Simulation summary

Experimentally, BN (cubic, F-43m) has an electron affinity of -0.3 eV. LDA gives the (11-20) surface of w-BN (space group P63mc) (11.5 Å film) an electron affinity of 3.1 eV.
Experimentally, bulk MoWSe4 (alloy, P63/mmc) has a smallest direct gap of 1.6 eV (80 K, reflectance). GLLB-SC predicts that an atomically thin sheet of orthorhombic MoWSe<sub>4</sub> (space group #51) (thickness of 2 layers) has a theoretical smallest direct gap of 1.834 eV.